Calculated properties

Crystal  Space group  System  Method  Cell volume per atom [Å3/atom]  measured
tetragonal SnRb2Br2I2  I4/mmm  -  DFT (r2SCAN)  44.1  -
trigonal Ti4V2C3N3  P3m1  -  hybrid DFT (HSE06)  9.6  -
tetragonal InNiLa2Mg  P4/mmm  -  DFT (r2SCAN)  28.1  -
orthorhombic Ni14CoMn  Amm2  -3.6% strain applied along the [010] axis  DFT-PBEsol  10.3  -
tetragonal Pd3AuY2  P4mm  -  hybrid DFT (HSE06)  19.6  -
hexagonal SiSn  P63mc  -  hybrid DFT (HSE06)  27.1  -
cubic VHfF6  Fm-3m  -  WC  16.4  volume = 16.25 Å³/atom (diffraction)
α-HgS  -  -  HSE06+D3  25.4  volume = 23.55 Å³/atom (diffraction)